Calculated properties

r2SCAN meta-GGA gives a random alloy of Al1.75Y0.25O3 (R-3c) a volume of 9.1 Å³ per atom. r2SCAN meta-GGA predicts that X1-gadolinium oxyorthosilicate has a volume of 12.9 Å³ per atom. r2SCAN meta-GGA predicts that a configurationally random alloy of RuSi0.109Ge0.891 (P2_13, No. 198) has a volume of 14.2 Å³ per atom. r2SCAN meta-GGA gives Fe7Zn (I4/mmm) a volume of 11.9 Å³ per atom. r2SCAN meta-GGA gives a configurationally random alloy of Y1.5Gd0.5O3 (Ia-3, No. 206) a volume of 15.1 Å³ per atom. r2SCAN meta-GGA predicts that 6H-barium ruthenate (P6_3/mmc, No. 194) has a volume of 13.4 Å³ per atom. In experiments on BaRuO3 (R-3m), the volume is 13.78 Å³/atom (diffraction). r2SCAN meta-GGA predicts that a configurationally random alloy of Al0.5Tb0.5B2 (P6/mmm, No. 191) (remark: The cell didn't keep the structure that is given, since its atoms moved up to 1.0 Å from their sites, so its values are those of a distorted form) has a volume of 11.0 Å³ per atom. r2SCAN meta-GGA gives Ca2CoRhO6 (P-1) a volume of 10.7 Å³ per atom. r²SCAN+U predicts that a random alloy of LaTi0.75Ga0.25O3 (Pnma) has a volume of 12.4 Å³ per atom. r²SCAN+rVV10 predicts that CoCrSe4 (P2/m, No. 10) has a volume of 19.1 Å³ per atom. r2SCAN meta-GGA gives Gd3NbO7 (C2221) a volume of 13.8 Å³ per atom. r²SCAN+U gives a configurationally random alloy of LaTi0.75Co0.25O3 (Pnma, No. 62) a volume of 12.5 Å³ per atom. r²SCAN+rVV10 gives GeTeSe (P1, No. 1) a volume of 30.9 Å³ per atom. r²SCAN+rVV10 predicts that TiSnS4 (C2/m, No. 12) has a volume of 21.5 Å³ per atom. r²SCAN+rVV10 gives HfSnSe3 (P21/m) a volume of 26.8 Å³ per atom. r²SCAN+rVV10 gives MnPt2Te6 (C2/m, No. 12) a volume of 27.1 Å³ per atom. r²SCAN+rVV10 predicts that V2MoO8 (Cmm2, No. 35) has a volume of 12.9 Å³ per atom. When it is measured, the volume is 13.18 Å³/atom (diffraction). r²SCAN+rVV10 predicts that a configurationally random alloy of Cd0.114Zn0.886Se (F-43m, No. 216) has a volume of 23.0 Å³ per atom. r²SCAN+rVV10 gives AgZnInTe3 (Cm, No. 8) a volume of 31.6 Å³ per atom. r²SCAN+U gives a configurationally random alloy of Fe0.25Al0.75F3 (R-3c, No. 167) a volume of 11.2 Å³ per atom. r2SCAN meta-GGA gives Ti5Ga2C3 (R-3m, No. 166) a volume of 12.9 Å³ per atom. r²SCAN+rVV10 predicts that a configurationally random alloy of In0.233Ca0.767Te (Fm-3m, No. 225) has a volume of 31.7 Å³ per atom. r2SCAN meta-GGA predicts that a configurationally random alloy of Ag0.254Pt0.746 (Fm-3m, No. 225) has a volume of 15.7 Å³ per atom. r2SCAN meta-GGA gives a configurationally random alloy of Y3In3WO12 (R-3, No. 148) a volume of 13.0 Å³ per atom.